Crystal; Space group; System; Method; Remark; Work function Φ [eV]; measured
molybdenum silicide Mo3Si; Pm-3n; (210)-oriented surface, outer planes as cut: Si/Mo/Mo4Si/Mo at depths of 0.0/0.5/1.1/1.6 Å; RPBE//rev-vdW-DF2; not checked against measurements; 4.32; -
rhodium silicide Rh2Si; Pnma; (001)-oriented surface, outer planes as cut: Rh/Rh/Si/Rh at depths of 0.0/0.8/1.5/1.7 Å, axes: 5.5 × 3.9 × 7.4 Å; optB88-vdW//rev-vdW-DF2; not checked against measurements; 4.99; -
intermetallic Al3Ta(103) slab; I4/mmm; outer planes as cut: Ta/Al/Al/Al at depths of 0.0/0.6/1.1/1.7 Å, axes: 3.8 × 3.8 × 8.6 Å; RPBE//rev-vdW-DF2; not checked against measurements; 3.68; Al3Ta (phase not stated): work function = 3 eV (1500 K, approximate)
MoSi2; -; (210) surface, C11b structure, unreconstructed, vicinal to (110); RPBE on rescaled PBEsol geometries; not checked against measurements; 4.45; -
NiSi2; Fm-3m; (110) surface, fluorite-type structure, 17.1 Å slab, relaxed in the 1×1 cell, cut between atomic planes 1.90 Å apart, with Ni and Si outermost on both sides; r2SCAN; -; 4.64; NiSi2 (Fm-3m): work function = 5.03 eV
iridium silicide IrSi; Pnma; (111)-oriented surface, outer planes as cut: Ir/Ir/Si/Ir at depths of 0.0/0.2/1.1/1.3 Å, axes: 5.6 × 3.3 × 6.3 Å; r²SCAN+rVV10//rev-vdW-DF2; not checked against measurements; 4.98; IrSi (Pnma): work function = 5.08 eV (photoemission in UHV)
platinum silicide PtSi; Pnma; (001)-oriented surface, outer planes as cut: Pt/Si/Si/Pt at depths of 0.0/0.7/1.7/2.3 Å, axes: 5.7 × 3.6 × 6.0 Å; r²SCAN+rVV10//rev-vdW-DF2; not checked against measurements; 4.89; PtSi (Pnma): work function = 5.4 eV (approximate mid-value of reported values)
Co_ML/Cu(111) (pseudomorphic); -; -; r²SCAN+rVV10; the added element's arrangement is assumed; 5.27; -
vanadium silicide VSi2; P6_222; (10-13)-oriented surface, outer planes as cut: Si2/Si/V2/Si at depths of 0.0/0.3/0.6/1.0 Å; optB88-vdW//rev-vdW-DF2; not checked against measurements; 4.99; VSi2 (P6222): work function = 3.2 eV (298 K)
NiAl; Pm-3m; (6 -1 1) surface, unreconstructed, vicinal to Al-ended (100), second lowest-energy edge termination in PBEsol at midway chemical potentials, whose least coordinated atom is Al with 6 neighbours, stoichiometric; PBEsol; not checked against measurements; 3.99; -
titanium silicide TiSi; Pnma; (100)-oriented surface, outer planes as cut: Si/Ti/Ti/Si at depths of 0.0/0.9/1.8/2.7 Å, axes: 6.5 × 3.6 × 5.0 Å; r²SCAN+rVV10//rev-vdW-DF2; not checked against measurements; 4.89; -
tantalum silicide TaSi2; P6_422; (10-11)-oriented surface, outer planes as cut: Si/TaSi/Ta/TaSi at depths of 0.0/0.5/1.1/1.7 Å; r²SCAN+rVV10//rev-vdW-DF2; not checked against measurements; 4.64; TaSi2 (P6222): work function = 4.71 eV (298 K)